1. ordered Hf₀.₅Zr₀.₅NbN₂ (P2/m), (001) in-plane biaxial strain of +0.8%: PET-OMat-S (machine-learned potential) V/N 11.5 Å^3/atom
2. ordered CuI₀.₂₅Cl₀.₇₅ (P4̄3m): MACE-MPA-0 (machine-learned potential) lowest Γ-point phonon frequency excluding acoustic modes (imaginary reported as negative) 40.28 cm-1
3. Ga₄Cl₇ (R3̄m), pressure: 6 GPa: r²SCAN electron effective mass m* 0.55 m_0
4. ordered Ca₀.₅Sr₀.₅TiO₃ (Amm2), (001) in-plane biaxial strain of -3%: r²SCAN electron effective mass m* 0.65 m_0
5. dibarium titanate (I4/mmm), at the lattice parameters of Ba₂HfO₄: PET-MAD-S 1.6 (machine-learned potential) G_H 48.79 GPa, modulus of elasticity (Hill average) 116.9 GPa, second-order elastic constant C11 130.8 GPa, second-order elastic constant C12 35.88 GPa, second-order elastic constant C13 37.09 GPa, second-order elastic constant C33 101.4 GPa
6. PtCoNi₆ (R3̄m): PBE (remark: doubtful: it includes the strain energy of another functional's geometry) enthalpy of formation 0.09 eV per atom
7. ordered Mg₀.₅Zn₀.₅O (P3m1), P3m1 ordered phase, 12% dissimilar pairs: HSE06@PBE computed energy gap 2.95 eV; vs measured: Mg0.5Zn0.5O (alloy, P63mc): band gap = 4.5 eV (film)
8. La₂Y₂Lu₂O₉ (P3m1), -1.2% strain applied along the [0001] axis: HSEsol computed energy gap 5.09 eV
9. Cd2PCl (R3m): PBEsol density ρ 4.448 g cm⁻³, avg. NN distance r_NN 2.521 Å, unit-cell parameter a 4.280 Å, lattice constant c 20.57 Å, average of the 4 shortest interatomic distances from the P site 2.469 Å
10. ordered WSe₁.₂₅S₀.₇₅ (Cm), -3.6% biaxial strain in (100), no Poisson relaxation: HSE06+D3(BJ) computed energy gap 1.34 eV
11. calcium difluoride (Pnma): r²SCAN unit-cell parameter a 5.937 Å, cell parameter along the b axis 3.564 Å, lattice constant c 6.996 Å, density ρ 3.503 g cm⁻³, avg. NN distance r_NN 2.318 Å, shortest Ca nearest-neighbour distance 2.291 Å; vs measured: a = 6.018, b = 3.614, c = 7.023 Å (single crystal, single-crystal X-ray diffraction, on the paper's own axes); CaF2 (Fm-3m): density = 3.18 g/cm³ (natural)
12. ordered Hf₀.₂₅Zr₀.₇₅O₂ (Amm2): LAK (remark: doubtful: it includes the strain energy of another functional's geometry) enthalpy of formation -3.81 eV per atom
13. Pd3Ag3Sn2 (Pmm2): PET-OMat-S (machine-learned potential) V/N 17.7 Å^3/atom
14. ordered PtSb₀.₅As₀.₅ (P6̄m2), +2% biaxial strain in (0001), no Poisson relaxation: PBE computed energy gap 0.00 eV
15. cubic barium titanium oxide: SevenNet-0 (machine-learned potential) ΔE (vs. Pm phase) 13.27 meV per atom
16. simple cubic elemental tin: PBE V/N 29.4 Å^3/atom; vs measured: Sn (I41/amd): volume = 27.06 Å³/atom (298 K, diffraction)
17. BaPbTi2O6 (P4mm): HSE06 computed energy gap 2.76 eV
18. ordered Ta₀.₄Nb₀.₆C (Immm), -1.5% strain applied along the [100] axis: PBEsol V/N 10.9 Å^3/atom
19. fluorite-type strontium difluoride, (110) in-plane biaxial strain of +1.6%: PBEsol strain-induced change in total energy 2.541 meV per atom, mean in-plane normal stress in the tension-positive convention 1.906 GPa
20. InAsAl₂P₄ (P3m1): PET-MAD-S 1.6 (machine-learned potential) G_H 27.67 GPa, modulus of elasticity (Hill average) 73.37 GPa, second-order elastic constant C11 109.2 GPa, second-order elastic constant C12 68.99 GPa, second-order elastic constant C13 39.40 GPa, second-order elastic constant C33 119.3 GPa
21. ZrReS₂Te₂ (P6̄m2): PBE+D3(BJ) density ρ 7.404 g cm⁻³, avg. NN distance r_NN 2.636 Å, unit-cell parameter a 3.538 Å, lattice constant c 12.35 Å, average of the 6 shortest interatomic distances from the Zr site 2.579 Å
22. HfTi₂C₃ (C2/m), +2% strain applied along the [100] axis: PBE density of states within about 0.4 eV of the Fermi energy 0.165 states/eV per atom, strain-induced change in total energy 5.096 meV per atom, uniaxial stress σ (positive in tension) 8.017 GPa
23. silicon dioxide (Cmcm), +1% biaxial strain in (100), no Poisson relaxation: HSE06@PBE computed energy gap 7.22 eV; vs measured: unstrained SiO2 (quartz, P3121): band gap = 9.0 eV (approximate)
24. LaCeCu2Sn2 (P-3m1), +1.5% biaxial strain in the (11-20) plane: PBE (remark: doubtful) density of states within about 0.2 eV of the Fermi energy 1.599 states/eV per atom, spin polarisation in the vicinity of the Fermi level 80.73 %